Computed values

| Compound | Space group | System | expt. | Functional | Calculated band gap Eg [eV] |
|---|---|---|---|---|---|
| GeSnO₃ | Pm-3m | - | - | GGA-PBEsol | 1.41 |
| AlGaIn₅N₇ | R3m | ε_biax = +2.4% in the (0001) plane, all other strains zero | - | GGA-PBE | 0.00 |
| AlGa₂N₃ | Immm | -3% [100] uniaxial strain | AlGa2N3 (alloy, P63mc): band gap = 4.09 eV (film, photoluminescence peak) | GGA-PBE | 1.22 |
| MoSeTe | R3m | -2.4% biaxial strain in the (0001) plane | - | HSE06@PBE | 1.05 |
| AgRbO | I4/mmm | - | - | PBE0@PBE | 3.72 |
| Bi₂Mg₂Ca | P-3m1 | +3% [0001] uniaxial strain | - | r²SCAN | 1.06 |
| TlInS₂-III | P6₃/mmc | - | TlInS2 (C2/c): band gap = 2.2 eV (indirect) | r²SCAN | 0.67 |
| Al₄GaInN₆ | P3m1 | - | - | PBE0@PBE | 3.28 |